First-principles data

We ran LDA on CdSr2I6 [P-31m] (1.5 GPa) and found that its calculated smallest direct gap is 2.013 eV. We ran r²SCAN on AlZrB4 [Pmmm] ((1+1) SL) and found that its density of states within about 0.4 eV of the Fermi level is 0.149 states/eV per atom, its Drude plasma energy (mean over directions) is 5.472 eV and its resistivity times mean free path, ρλ (mean over directions) is 14.79 10⁻¹⁶ Ω m². We ran PBEsol on Zn4SSe2Te [Amm2] and found that its lowest optical phonon at the zone centre (negative if imaginary) is 43.99 cm⁻¹. When Al2BiSbO8 [Immm] is calculated with HSE06, the mean distance from Sb to its 6 nearest neighbours is 1.980 Å. We ran MACE-MPA-0 (machine-learned potential) on HgTe [P3221] and found that its volume is 33.4 Å³/atom. In the lab, HgTe (F-43m) shows a volume of 33.70 Å³/atom (diffraction). We ran HSE12 on Hg2BC2 [I4/mmm] and found that its calculated band gap is 0.00 eV. When AuZr7 [P4/mmm] is calculated with PET-OMAD-S (machine-learned potential) (remark: doubtful: it relaxed to a cell whose proportions differ from the given one's by over 8%), the volume is 21.1 Å³/atom. We ran r²SCAN on Al2AgSc3 [P4/mmm] and found that its formation energy is -0.42 eV/atom. When rhombohedral Sb2Te3 [R-3m] (+1.2% shear strain between [1-100] and [11-20]) is calculated with r²SCAN+D3(BJ) (remark: without LO-TO splitting), the highest zone-center phonon frequency is 174 cm-1. Experimentally, unstrained Sb2Te3 (rhombohedral, R-3m) has a highest zone-centre phonon of 165 cm⁻¹ (Raman spectroscopy). When PtNi [R-3m] (on the lattice of CuNi) is calculated with PBEsol+DMFT, the largest lasting moment of a d shell in the paramagnet is 0.288 μB, the largest instantaneous moment of a d shell is 1.014 μB and the mass enhancement of the quasiparticles is 1.719. We ran BEEF-vdW on LiAlSe2 [R-3m] (remark: without LO-TO splitting) and found that its highest zone-center phonon frequency is 394 cm-1. When RbO [Immm] is calculated with r²SCAN, the lattice constant a is 4.185 Å, the lattice constant b is 5.995 Å, the lattice constant c is 7.072 Å, the density is 3.798 g/cm³, the mean distance to the nearest neighbour is 2.167 Å and the mean distance from Rb to its 6 nearest neighbours is 2.837 Å. Measurements on it find a = 4.201 Å (experimental cell quoted from Crystal Structures 1, on the paper's own axes) and a density of 3.8 g/cm³. When NbSe2I2 [C2/m] is calculated with r²SCAN+D3(BJ)-ATM+SOC, the calculated smallest direct gap is 1.250 eV. When BaZnGa2Al [I-4m2] (-1% uniaxial strain along [001]) is calculated with r²SCAN+SOC, the volume is 22.0 Å³/atom. We ran SevenNet-l3i5 (machine-learned potential) on LaAu2GeSi [I4mm] and found that its elastic constant C44 is 26.87 GPa, its Poisson's ratio (Hill average) is 0.389, its longitudinal speed of sound in a polycrystal is 3.494 km/s, its transverse speed of sound in a polycrystal is 1.492 km/s and its elastic Debye temperature is 182.7 K. We ran PBEsol on SrLa2 [I4/mmm] and found that its density is 5.202 g/cm³, its mean distance to the nearest neighbour is 3.605 Å, its lattice constant a is 3.736 Å, its lattice constant c is 16.71 Å and its mean distance from the Sr site to its 8 nearest neighbours is 3.867 Å. We ran PET-OMat-S (machine-learned potential) on SnGe2SiS8 [P-4] and found that its lowest optical phonon at the zone centre (negative if imaginary) is 49.64 cm⁻¹, its mean lattice thermal conductivity at 300 K is 3.475 W/(m K), its lattice thermal conductivity across the c axis at 300 K is 3.437 W/(m K), its lattice thermal conductivity along the c axis at 300 K is 3.553 W/(m K) and its mean lattice thermal conductivity at 300 K with a single isotope of each element is 3.522 W/(m K). When Hf2ZrVN4 [Pmmm] (on the lattice of Hf2ZrTiN4) is calculated with LDA, the net magnetic moment is 0.08 μB/atom. We ran GLLB-SC on t-ZrO2 (10 GPa) and found that its calculated band gap is 7.20 eV. Experiment gives ZrO2 (tetragonal, P42/nmc) at ambient pressure a band gap of 5.8 eV. When Sc2ZrGa [P4/mmm] is calculated with SG4, the lowest optical phonon at the zone centre (negative if imaginary) is 126.3 cm⁻¹. When Cd4ZnTe5 [Imm2] is calculated with PET-MAD-S 1.6 (machine-learned potential), the bulk modulus is 39 GPa. We ran TASK on Al2Ga4Sb3As3 [P-4m2] and found that its hole mass (harmonic mean over directions) is 0.158 m_e. When LaCsS2 [R-3m] is calculated with HSE06, the calculated smallest direct gap is 3.577 eV. When ZrTi2HfO8 [Cmmm] is calculated with PET-OMAD-S (machine-learned potential), the volume is 11.4 Å³/atom. When GaZn2HgBa [Imm2] (2 GPa) is calculated with HSE06, the lowest optical phonon at the zone centre (negative if imaginary) is 47.00 cm⁻¹. We ran PBEsol on BeSeO4 [I-4] and found that its formation energy is -1.39 eV/atom. Experiment gives BeSeO4 (phase not stated) a formation enthalpy of -890.36 kJ/mol (298.15 K). When ZnLi2Sc3 [P4/mmm] is calculated with MS-PBEl, the formation energy is -0.01 eV/atom. We ran LDA on WC-type ZrS [P-6m2] ((10-10)-plane biaxial strain: +2%) (remark: without LO-TO splitting) and found that its highest zone-center phonon frequency is 328 cm-1. We ran rSCAN on RuScCa2O6 [Fm-3m] (remark: not the ground state) and found that its volume is 12.3 Å³/atom. We ran r²SCAN on KCsH2Cl4 [I422] and found that its mean electron effective mass is 0.45 m_e. We ran r²SCAN on GaIn3As4 [P-3m1] (+3% shear strain between [1-100] and [0001]) (remark: without LO-TO splitting) and found that its highest zone-center phonon frequency is 154 cm-1. We ran WC on AlCoTi [I4mm] (uniaxial strain ∥ [001]: -1%) and found that its density of states within about 0.2 eV of the Fermi level is 0.967 states/eV per atom and its mean Fermi velocity is 2.210 10⁵ m/s.